First-principles data

Calculations on InAlN2 in R3m with DFT-PBEsol yield a volume of 12.9 Å³ per atom. With DFT-r2SCAN, we obtain for Hf3ZrC2N2 in P4mm a volume of 12.2 Å³ per atom. Calculations on AlCl3 in R-3 (at 4.5 GPa) with rVV10 yield a volume of 19.7 Å³ per atom. When AlCl3 (C2/m) at ambient pressure is measured, the volume is 22.09 Å³/atom (diffraction). With DFT-r2SCAN, we obtain for Rb2K2BeAs2 in R-3m a volume of 36.6 Å³ per atom.